DFT results

With CHGNet 0.3.0 (machine-learned potential), we obtain for NiAs-type PtSn (-3.6% equibiaxial strain in (0001)) (remark: doubtful: it relaxed to a cell whose proportions differ from the given one's by over 8%) an average volume per atom of 20.4 Å3/atom. When unstrained PtSn (P63/mmc) is measured, the volume is 19.81 Å³/atom (diffraction). With PBEsol, we obtain for ordered Al0.5Ga0.5Sb in P-4m2, No. 115 a density ρ of 4.878 g/cm3, an average nearest-neighbor distance of 2.656 angstrom, an avg. distance from Ga to its 4 NNs of 2.653 angstrom and an avg. distance from Al to its 4 NNs of 2.665 angstrom. Calculations on LaAlGe in P4/nmm, No. 129 with PW91 yield an electronic density of states near the Fermi level (within about 0.2 eV) of 0.729 states/eV per atom. Calculations on MoRu2Al in P4/mmm, No. 123 (in the TiRu2Al lattice) with PBEsol yield an electronic density of states near the Fermi level (within about 0.2 eV) of 0.625 states/eV per atom, a mean Fermi velocity ⟨vF⟩ of 3.995 10⁵ m/s, a Drude plasma energy ħω_p averaged over directions of 4.860 eV, a free-carrier plasma energy in the ab plane of 4.526 eV, a Drude plasma energy ħω_p along the c axis of 5.467 eV and a (ρλ)_avg over directions of 10.18 10⁻¹⁶ Ω m². Calculations on fluorite-type LaH2 in Fm-3m with r2SCAN yield a heat of formation of -0.74 eV/atom. In experiments on LaH2 (Fm-3m), the formation enthalpy is -49.6 kcal/mol (dissociation pressure). Calculations on AuInSn in P4/nmm with PBEsol yield an electronic density of states near the Fermi level (within about 0.2 eV) of 0.389 states/eV per atom. With PBEsol+D3, we obtain for K3AuO in Pm-3m (-1.5% biaxial strain in the (001) plane, other dimensions held) a ΔE vs. the undeformed cell of 2.354 meV per atom and a mean in-plane stress σ∥ (positive = tensile) of -0.999 GPa. With MS2, we obtain for TiNb2C in P63/mmc, No. 194 an electronic density of states near the Fermi level (within about 0.2 eV) of 1.093 states/eV per atom. Calculations on perovskite KZnF3 in Pm-3m, No. 221 (under 3 GPa pressure) with r2SCAN yield a calculated VBM–CBM gap of 4.66 eV. With PBEsol, we obtain for B2 YCu a C44 of 40.27 GPa, a Voigt-Reuss-Hill Poisson ratio ν_VRH of 0.289, an aggregate compressional wave velocity VP of 4.505 km/s, a polycrystalline shear wave velocity of 2.453 km/s and a Debye temperature from elastic constants of 299.7 K. As measured, it has a C44 of 32.3 GPa (300 K, experiment quoted from Morris et al. 2004) and a Poisson's ratio of 0.3 (from measured elastic constants). As measured, YCu (Pnma) has a Debye temperature of 260 K (calorimetric, calorimetry 2-80 K). With PBE, we obtain for Ru2GeHf in P4/mmm, No. 123 an average volume per atom of 15.5 Å3/atom. With WC, we obtain for TiAgIrAl in F-43m, No. 216 (in the TiRuIrAl lattice) an electronic density of states near the Fermi level (within about 0.2 eV) of 0.819 states/eV per atom and a mean Fermi velocity ⟨vF⟩ of 2.825 10⁵ m/s.